Calculated properties

Ge1 Ti1 Y1 [No. 129]; PBEsol; computed band gap 0.00 eV
Sr2InTaO6 [I4/m]; HSE06@PBE; computed band gap 6.08 eV; vs measured: Sr2InTaO6 (P21/c): band gap 3.84 eV (powder, diffuse reflectance)
O2 Sr3 Te1 [No. 164]; WC; computed band gap 0.34 eV
Al1 B5 N6 [No. 189], +3% [11̄00] uniaxial strain; r2SCAN; computed band gap 4.31 eV
Hf1 O8 Ti1 Zr2 [No. 71], with the lattice vectors of HfTiGe₂O₈; r2SCAN; computed band gap 3.48 eV
Na2SrV4O12 [P4/nbm], +3% uniaxial strain along [110], other dimensions held; PBE; computed band gap 3.01 eV
PbSrZr2O6 [P4/mmm], on the lattice of BaSrZr2O6; PBEsol; computed band gap 3.04 eV
Mo4S3Se3Te2 [P3m1]; PBE+D3(BJ); computed band gap 0.26 eV
Ge1 Si1 Ti1 V1 [No. 25]; r2SCAN (remark: doubtful: it relaxed to a cell whose proportions differ from the given one's by over 8%); computed band gap 0.00 eV
Mo1 W1 Zr1 [No. 74], (001) plane strained biaxially by +1%, remaining dimensions unchanged; LDA (VWN); computed band gap 0.00 eV
Hf2CN [Pmmm]; r2SCAN; computed band gap 0.00 eV
C2 Si1 Sn1 [No. 160], +2.4% equibiaxial strain in (0001); PBEsol; computed band gap 1.04 eV
Co1 I2 Pd5, nanosheet; HSE06; computed band gap 0.00 eV
Mo3 Te8 W1 [No. 25], -2% equibiaxial strain in (010); PBE0@PBE; computed band gap 1.71 eV
B1 hafnium monocarbide, +0.5% equibiaxial strain in (110); WC; computed band gap 0.00 eV
Pd1 Sn1 [No. 62]; AM05; computed band gap 0.00 eV; vs measured: band gap 0 eV (B31, a metal, no gap)
NaBiS2 [R-3m]; PBE0; computed band gap 2.78 eV; vs measured: NaBiS2 (alloy, Fm-3m): band gap 1.4 eV (nanostructure, optical absorption)
Ni3 Pt1 Si1 Ti1 [No. 156]; vdW-DF2; computed band gap 0.00 eV
In3P2As [P3m1], -1.5% biaxial strain in the (0001) plane; GW (G₀W₀@PBE); computed band gap 0.63 eV
Br1 N1 Zn2, nanosheet, biaxially strained in plane by -1%; HSE06@PBE; computed band gap 1.79 eV
Sc5InN6 [Cmmm], +1.5% biaxial strain in the (100) plane; optB88-vdW; computed band gap 0.45 eV
Ge1 N4 Si1 Zn2 [No. 4]; HSE06@PBE; computed band gap 4.18 eV
rhombohedral KNbO3 [R3m], +2% biaxial strain in the (0001) plane, other dimensions held; PBEsol; computed band gap 2.11 eV
Nb1 S8 Ta2 V1 [No. 47], -3% equibiaxial strain in (001); PBEsol; computed band gap 0.00 eV
Cl1 Cs1 O3 [No. 160], -1.5% equibiaxial strain in (112̄0); PBE0@PBE; computed band gap 7.81 eV
Na1 Sb1 Te2 [No. 166], +1.2% [0001] uniaxial strain; LDA; computed band gap 0.69 eV; vs measured: unstrained Na1 Sb1 Te2 (alloy, Fm-3m): band gap 0.47 eV
Ge1 Pb3 S1 Se2 Te1, nanosheet; LDA (VWN); computed band gap 1.03 eV
Pt1 S1 Te3 Ti1, nanosheet; PBEsol; computed band gap 0.00 eV
rutile-type calcium chloride; GLLB-SC; computed band gap 9.61 eV; vs measured: CaCl2 (Pnnm): band gap 10.5 eV (single crystal, XPS and quantum yield)
Ge4 Pb2 Si1 Sn1 [No. 38], +0.75% equibiaxial strain in (010); PBE; computed band gap 0.00 eV
La1 Na1 O6 Zr2 [No. 38]; GW (G₀W₀@PBE); computed band gap 5.16 eV
zinc blende gallium(III) arsenide, +1.5% equibiaxial strain in (001); PBE; computed band gap 0.26 eV; vs measured: unstrained GaAs (F-43m): band gap 1.43 eV (bulk)